First-principles data

Ba$_{2}$BiSbO$_{6}$ [#12], superlattice with 1/1 periodicity by DFT-r2SCAN → formation enthalpy -2.29 eV/atom
RuPtCoNi$_{2}$Al$_{3}$ [#160], superlattice with 1/1 periodicity by DFT (LDA) (remark: doubtful: it includes the strain energy of another functional's geometry) → formation enthalpy -0.55 eV/atom
RbTlK$_{2}$Cd$_{2}$O$_{4}$ [#99], superlattice with 2/2 periodicity by DFT-r2SCAN → formation enthalpy -1.07 eV/atom
C15 TiCo$_{2}$ [#227] by RPA@r2SCAN → formation enthalpy -0.21 eV/atom
HfRuGe [Pnma] by r2SCAN+SOC (remark: doubtful: it includes the strain energy of another functional's geometry) → formation enthalpy -0.76 eV/atom
Ni$_{5}$CuSb$_{2}$ [#166] by DFT-HSE06 → formation enthalpy -0.18 eV/atom
L12 TaCo3 [Pm-3m] by PET-OMat-S (machine-learned potential) → formation enthalpy -0.24 eV/atom
trititanium aluminide (Ti$_{3}$Al) [#59] by DFT-r2SCAN → formation enthalpy -0.30 eV/atom [measured: Ti3Al (P63/mmc): formation enthalpy -100 kJ/mol, or -0.26 eV/atom]